compound, symmetry, system, method, remark, ionization energy [eV], observed
Hf2ZrS3Se3, Cm, "sheet, 2 layers", PBE+D3(BJ), -, 5.69, -
ordered Zr0.5Hf0.5O2(100), I-4m2, 6.0 Å thick, PBEsol, -, 6.51, -
InGa2AlS6, Cm, "sheet, 1 layer", HSE06@PBE, doubtful, 6.81, -
ordered Sn0.5Ge0.5SSe, P2/m, "sheet, 3 layers thick", r2SCAN+D3(BJ), -, 6.01, -
In2GaPAs2(11-20), P3m1, 6.2 Å thick, HSE06, -, 5.42, -
ordered PbGe3S1.5Se2.5, -, sheet, r²SCAN, -, 5.08, -
In2TeS, -, sheet, PBE0@PBE, doubtful, 6.36, -
InSbSe3, R3m, "sheet, 2 layers thick", HSE06, doubtful, 5.06, -
pyrite-type PtSb2, Pa-3, "(001) surface, 12.9 Å film", PBEsol, -, 4.62, -
ordered YBiSe1.5Te1.5, Cm, "sheet, 1-layer-thick film", LDA, doubtful, 5.10, -
LiCuBr2, P-4m2, "sheet, 1-layer-thick film", PBE+D3(BJ), -, 5.47, -
monoclinic ZrO2(010), -, 10.4 Å thick, HSE06, doubtful: the cell's symmetry or starting geometry may have kept it from a lower structure, 4.51, -
GaAlNAs(11-20), P3m1, 3.6 Å thick, PBEsol, -, 5.44, -
A-type Y2O3(11-20), -, 7.3 Å thick, LDA, -, 4.66, -
GeS(11-20), R3m, 22.6 Å thick, HSE06, -, 4.84, "GeS (orthorhombic (GeS-type, Pnma)): ionisation energy 5.7 eV (photoemission)"
CaO, -, "(001) film, about 14 Å thick, with Sr for the outermost Ca", HSE06, -, 3.90, -
wurtzite AlP(10-10), P6_3mc, 10.0 Å thick, PBEsol, -, 5.71, -
SnPb3O4, I4mm, "sheet, 1-layer-thick film", r²SCAN, doubtful, 5.20, -
In2AlP2Sb, Imm2, "(010) surface, 10.6 Å film", PBEsol, -, 4.65, -
wurtzite InSb, P63mc, "(11-20) surface, 4.5 Å film", PBE, -, 4.91, InSb (F-43m): ionisation energy 4.77 eV (photothreshold)
MoSSe, P-3m1, "sheet, 3 layers thick", PBE, doubtful, 5.37, -
molysite (FeCl3), R-3, "sheet, 2 layers", optB88-vdW, not the ground state, 7.34, -
rock salt NaCl(001), Fm-3m, 14.0 Å thick, HSE06@PBE, -, 7.72, NaCl (Fm-3m): ionisation energy 8.54 eV (photoelectric threshold)
MnPtS4, P2/m, "sheet, 1-layer-thick film", rev-vdW-DF2, -, 6.28, -
SrCd2P2(0001), P-3m1, 7.3 Å thick, HSE06@PBE, -, 4.63, -
Si2CO2, I-4m2, "sheet, 2 layers", LDA, -, 7.61, -
B4 ZnO(10-10), -, 8.5 Å thick, PBEsol, -, 5.83, ionisation energy 8 eV ((10-10) face)
Ga2AlAs3(010), Cm, 18.1 Å thick, HSE06@PBE, -, 5.38, -
InSb3Te6, Pm, "sheet, 2 layers thick", PBE+D3(BJ), doubtful, 4.69, -
ordered WSe1.5S0.5, Cm, "sheet, 1-layer-thick film", HSE06, doubtful, 5.77, -
ordered Sn0.5Ge0.5Sb2Te4, Cm, "sheet, 1-layer-thick film", r²SCAN, doubtful, 5.08, -
ScPO4, I-4, "(100) surface, 11.4 Å film", PBE, -, 6.57, -